Within r²SCAN, scheelite hafnium germanate is found to have a magnetization M of 0.00 μB per atom.

B20 RuGe [P2₁3, No. 198] was studied in r²SCAN, where its incompressibility equals 187 GPa.

Within r²SCAN, orthorhombic silicon dioxide [Pna2₁, No. 33] is found to have an atomic volume of 14.7 Å^3/atom. When SiO2 (P3221) is measured, the volume is 12.54 Å³/atom (diffraction).

Within DD-r2SCANH with spin-orbit coupling, orthorhombic Cs₂GeCl₂F₂ [Pnma, No. 62] is found to have a DD-r2SCANH minimum direct gap minus fundamental gap of 0.10 eV.

Within r2SCAN+rVV10, rhombohedral Bi₂AgTlTe₄ [R-3m, No. 166] is found to have an atomic volume of 31.8 Å^3/atom.

Within HSE06, WO2 [P21] is found to have an atomic volume of 10.8 Å^3/atom. In the lab, WO2 (P21/c) shows a volume of 11.09 Å³/atom (diffraction).

tetragonal CuSrAsH [P4/nmm, No. 129] was studied in r2SCAN+rVV10, where its incompressibility equals 53 GPa.

The (001) surface of Y5ZnSb4 [I4/m] was studied in r²SCAN, where its γ_surf equals 0.61 J/m².

Within PBEsol, a (221)-oriented surface of cubic Mg₆LiN₄ [P-43m, No. 215] (remark: perhaps lowered by a distortion) is found to have a γ_surf of 0.14 J/m².

W2TeSeS2 [Pm] was studied in r²SCAN, where its electronic contribution to the dielectric constant from r2SCAN equals 11.74.

orthorhombic Be₃B₈O₆N₆ [Pmm2, No. 25] was studied in r²SCAN, where its magnetization M equals 0.00 μB per atom.

Within r²SCAN, the (301) surface of Ta2WB2 [P4/mbm] is found to have a vacuum work function of 4.33 eV.

orthorhombic Be₈GeSi₂As₂Se₇ [Pmn2₁, No. 31] was studied in Boltzmann equation in r2SCAN, where its Wigner coherence term as a fraction of the total lattice thermal conductivity at 300 K (r2SCAN, Boltzmann transport) equals 1.05 %, its ⟨Γ/ω⟩ (phonon BTE, r2SCAN, 300 K) equals 0.25 % and its average lattice thermal conductivity at 300 K (r2SCAN) equals 46.5 W m-1 K-1.

orthorhombic CoAsO₄ [Cmmm, No. 65] was studied in r²SCAN, where its elastic shear modulus equals 146 GPa and its Young's modulus (Y) equals 370 GPa.

Within perturbation theory (r2SCAN), stannite-type AZTS is found to have a high-frequency dielectric constant used as input to AMSET of 6.9.

Within r2SCAN+rVV10, cobaltite (cobalt arsenic sulfide) is found to have a magnetization M of 0.00 μB per atom.